Calculated properties

Formula & Space group & lab value & Theory & Remark & Result \\
\hline
IrNiYGe$_{2}$ & P4/nmm, No. 129 & - & r2SCAN & - & computed band gap 0.00 eV \\
MgCa$_{2}$BaSi$_{2}$O$_{8}$ & P$\bar{3}$, No. 147 & - & r2SCAN & - & elastic constant (C11) 197 GPa; elastic constant (C12) 88.5 GPa; elastic constant (C13) 51.5 GPa; elastic constant (C33) 253 GPa; elastic constant (C44) 66.6 GPa; elastic constant (C14) 1.6 GPa \\
NpCeRb$_{2}$N$_{4}$ & P2/m, No. 10 & - & r2SCAN & - & mean electron effective mass 8.20 electron masses \\
CaNi2Al5 & Immm & - & r2SCAN & - & unscreened plasma energy of free electrons 4.83 eV; least unscreened plasma energy over polarisations 4.53 eV; lowest plasmon 14.91 eV; sunlight absorbed by an opaque piece 39 %; daylight through a 10 nm film 23 %; width of hyperbolic range 0.00 eV \\
Ga$_{4}$MgLi & P$\bar{6}$m2, No. 187 & - & r2SCAN & - & mean Bader basin volume (Li) 3.8 Å³; mean Bader basin volume (Mg) 6.7 Å³; mean Bader basin volume (Ga) 24.0 Å³ \\
MoLiS$_{2}$ & P$\bar{1}$, No. 2 & - & r2SCAN shifted to the HSE06 gap & - & refractive index at 589 nm (at 7° from a) 3.17; refractive index at 589 nm (nearly perpendicular to the ab plane) 4.37; refractive index at 589 nm (at 6° from b) 5.63 \\
TlAgPuBr5 & C2/c & - & r2SCAN+U & - & net magnetic moment 0.62 μB per atom \\
Si$_{5}$H$_{8}$Cl$_{4}$ & I$\bar{4}$, No. 82 & volume = 17.44 Å³/atom (150 K, diffraction) & r2SCAN+rVV10 & - & volume 16.8 Å³ per atom \\
La10Ga3As3 & P-62m & - & r2SCAN & - & mean Bader basin volume (La) 27.6 Å³; mean Bader basin volume (Ga) 34.5 Å³; mean Bader basin volume (As) 33.2 Å³ \\
Ca6Sn2O & P-3m1 & - & r2SCAN & - & electrons per atom (filled shells, Sn 5s) 1.7; band centre from the valence band top (filled shells, Sn 5s) -7.12 eV; electrons per atom (filled shells, Sn 5p) 4.5; band centre from the valence band top (filled shells, Sn 5p) -1.70 eV; electrons per atom (filled shells, O 2p) 5.4; band centre from the valence band top (filled shells, O 2p) -5.07 eV \\
Ag6Zn2Al & C2/c & - & r2SCAN & - & states at the Fermi level 0.25 per eV per atom \\
Cu$_{3}$Ni & R$\bar{3}$m, No. 166 & - & r2SCAN & - & absorption of a small sphere in water (400 to 700 nm) 21 μm²/μm³; absorption of a small sphere in water (700 to 1350 nm) 4.0 μm²/μm³ \\
PtZnSbO$_{6}$ & P$\bar{3}$1c, No. 163 & - & r2SCAN & - & computed band gap 0.00 eV \\
Ga$_{3}$ZnBa$_{2}$Ge$_{4}$ & P$\bar{4}$m2, No. 115 & - & r2SCAN & - & field gradient Vzz (Ba) 1.38 ×10²¹ V/m²; field gradient's asymmetry (Ba) 0.11; quadrupole coupling size (Ba) 7.90 MHz; highest NQR line (Ba) 3.96 MHz; field gradient Vzz (Zn) -0.08 ×10²¹ V/m²; field gradient's asymmetry (Zn) 0.00 \\
Ti2VSb & P42/mmc & - & r2SCAN & - & volume 16.9 Å³ per atom \\
PuCuSrS$_{3}$ & Cmcm, No. 63 & - & r2SCAN & elastically unstable & elastic constant (C11) 125 GPa; elastic constant (C12) 39.4 GPa; elastic constant (C13) 21.5 GPa; elastic constant (C22) 78.8 GPa; elastic constant (C23) 35.0 GPa; elastic constant (C33) 91.9 GPa \\